| Formula | Space group | Functional | Remark | Result | lab value |
|---|---|---|---|---|---|
| GaIr$_{6}$Sc | Fm$\bar{3}$m | GGA-PBE | - | crystal density 17.62 g/cm³; energy above the convex hull of competing phases 85 meV per atom; atomization energy per atom 6.65 eV per atom; DOS at the Fermi level 1.13 per eV per atom | - |
| Ni$_{4}$Co$_{9}$H$_{3}$ | R$\bar{3}$m | r²SCAN | the magnetic order is undecided | net magnetization 1.10 μB/atom | - |
| ZnTa2O6 | P21/c | r²SCAN | - | crystal density 8.46 g/cm³; energy above the convex hull of competing phases 19 meV per atom; atomization energy per atom 6.60 eV per atom | - |
| SmMnO3 | P63cm | HSE06 | 4f levels left out | calculated band gap E$_{g}$ 2.56 eV | - |
| CoCs$_{2}$O$_{3}$ | Cmcm | r2SCAN+U | - | crystal density 5.43 g/cm³; energy above the convex hull of competing phases 71 meV per atom | - |
| La3Cu3Sb4 | I-43d | PET-MAD, quasi-harmonic to first order (on a structure that the potential relaxed and DFT didn't) | - | orientationally averaged coefficient of linear thermal expansion α at 300 K from a machine-learned interatomic potential 14.5 ×10⁻⁶ K⁻¹; average coefficient of linear thermal expansion between 300 and 1000 K from a machine-learned interatomic potential 14.8 ×10⁻⁶ K⁻¹; average Grüneisen parameter at 300 K from a machine-learning potential 1.68; linear thermal expansion coefficient along the a axis at 300 K from a machine-learning potential 14.5 ×10⁻⁶ K⁻¹; α$_{b}$ (300 K, MLIP) 14.5 ×10⁻⁶ K⁻¹; linear thermal expansion coefficient α$_{c}$ at 300 K calculated with a machine learning interatomic potential 14.5 ×10⁻⁶ K⁻¹ | - |
| Sn$_{3}$Ba | R$\bar{3}$m | r²SCAN | - | net magnetization 0.00 μB/atom | - |
| Pd2Sb | Cmc21 | r²SCAN | - | heat of formation -0.45 eV per atom | - |
| Rh$_{4}$OsHf$_{4}$Mg | R$\bar{3}$m | GGA-PBE | - | net magnetization 0.00 μB/atom | - |
| Si$_{3}$TeO$_{8}$ | C2 | HSE06 | - | calculated smallest valence-to-conduction band separation at the same k-point 5.39 eV | - |
| ThCoI$_{5}$Br | P$\bar{1}$ | r2SCAN+U | - | crystal density 4.95 g/cm³; energy above the convex hull of competing phases 27 meV per atom | - |
| W$_{2}$ZrMn$_{2}$I$_{14}$ | P1 | r²SCAN | - | calculated band gap E$_{g}$ 0.92 eV | - |
| LiZnGa3P4 | P-43m | r2SCANh | - | net magnetization 0.00 μB/atom | - |
| CeNi2GeP | I4mm | GGA-PBEsol | - | Hubbard-I f-to-conduction-band excitation energy 1.4 eV | - |
| LaOsGe3 | I4mm | GGA-PBE | - | crystal density 8.86 g/cm³; energy above the convex hull of competing phases -64 meV per atom; atomization energy per atom 5.28 eV per atom; DOS at the Fermi level 0.41 per eV per atom | - |
| CrLiS$_{2}$ | R$\bar{3}$m | GGA-PBE | - | mean atomic volume 15.8 Å^3/atom | CrLiS2 (P-3m1): volume 15.57 Å³/atom (diffraction) |
| Rh$_{3}$Ce$_{2}$Si | R$\bar{3}$m | r²SCAN | - | incompressibility 150 GPa | - |
| SmPtSn | P-62m | GGA-PBE | - | heat of formation -1.06 eV per atom | - |
| VTiO$_{4}$ | I4$_{1}$md | r2SCAN+U fit to orders | - | θ$_{CW}$ (fit to energies of magnetic configurations) 38 K | - |
| OsFePb$_{2}$O$_{6}$ | I4/m | r2SCAN+U | - | site magnetic moment (max.) 3.95 μB; μ$_{0M}$ 0.00 T; energetic preference for ferromagnetism over the lowest-lying alternative ordering -125 meV per magnetic atom | - |
| cubic tin dioxide | Pa$\bar{3}$ | r2SCANh | - | mean atomic volume 10.9 Å^3/atom | SnO2 (P42/mnm): volume 11.92 Å³/atom (diffraction) |
| AlZnNiMn$_{3}$ | P3m1 | r²SCAN | - | site magnetic moment (max.) 3.74 μB; μ$_{0M}$ 1.71 T; magnitude of the spin polarisation of the Fermi-level density of states 29 %; energetic preference for ferromagnetism over the lowest-lying alternative ordering 41 meV per magnetic atom | - |
| Au$_{8}$CuMg | P4/m | r²SCAN | - | incompressibility 142 GPa | - |
| GaGd$_{3}$O$_{6}$ | Cmc2$_{1}$ | GGA-PBE | - | heat of formation -3.08 eV per atom | - |
| MoPt2-type Pt$_{2}$V | - | r²SCAN | - | incompressibility 271 GPa | - |
| PaON | F$\bar{4}$3m | r2SCAN+rVV10 | - | incompressibility 255 GPa | - |
| Cs$_{4}$Ge$_{3}$Br$_{12}$ | R$\bar{3}$m | HSE06 | - | calculated smallest valence-to-conduction band separation at the same k-point 1.06 eV | - |
| CeNiAl4 | Cmcm | GGA-PBE | - | shear modulus G 63.5 GPa; E-modulus 155 GPa | - |
| Sm$_{4}$Cs$_{2}$O$_{7}$ | R32 | the learned potential PET-OMat | - | MLIP energy of the lowest competing structure found relative to the crystal (both relaxed with the same MLIP) -157 meV per atom | - |
| elpasolite ScNaCs$_{2}$Br$_{6}$ | Fm$\bar{3}$m | r2SCAN+rVV10 | - | incompressibility 22 GPa | - |
| AlKS$_{2}$ | C2/c | HSEsol | - | calculated band gap E$_{g}$ 4.48 eV | - |
| hexagonal SnNi$_{3}$ | - | r²SCAN | - | net magnetization 0.00 μB/atom | - |